First-principles data

ordered InAs0.25P0.75 [Amm2]; the study of doping limits (r2SCAN+rVV10, against HSE06's band edges); n-type Fermi-level pinning position below the conduction band edge -0.88 eV; p-type pinning level E_pin − E_VBM -0.55 eV; lower of the n-type and p-type doping limits -0.88 eV
HfMnFe4 intermetallic [F-43m]; r2SCAN meta-GGA; V/N 13.4 Å3/atom
InTeS [P21/c]; r2SCAN+rVV10; shear elastic modulus 16 GPa; Young's modulus (Y) 42 GPa
LaNiGeH [P4/nmm], (102) surface, no spin; r2SCAN meta-GGA; E_surf 1.04 J m-2
dimagnesium silicate (Mg2SiO4) [Fd-3m]; r2SCAN meta-GGA; formation enthalpy -3.02 eV per atom [experiment: formation enthalpy -2133 kJ/mol, or -3.1584 eV/atom (γ, 298 K)]
Li2PtGa intermetallic [F-43m]; r2SCAN meta-GGA; shear elastic modulus 37 GPa; Young's modulus (Y) 97 GPa
ZnBe3Te4 [P-43m], As on Zn's site; the study of a defect in HSE06 (with r2SCAN's lattice and size correction); donor level below the CBM (HSE06) 1.22 eV; HSE06 acceptor ionisation energy of the defect, measured from the top of the valence band 1.87 eV; HSE06 depth of the defect's deepest level from the nearer band edge 1.22 eV
chalcopyrite NaPN2 [I-42d]; r2SCAN meta-GGA; V/N 10.7 Å3/atom [experiment: volume 10.78 Å³/atom (diffraction)]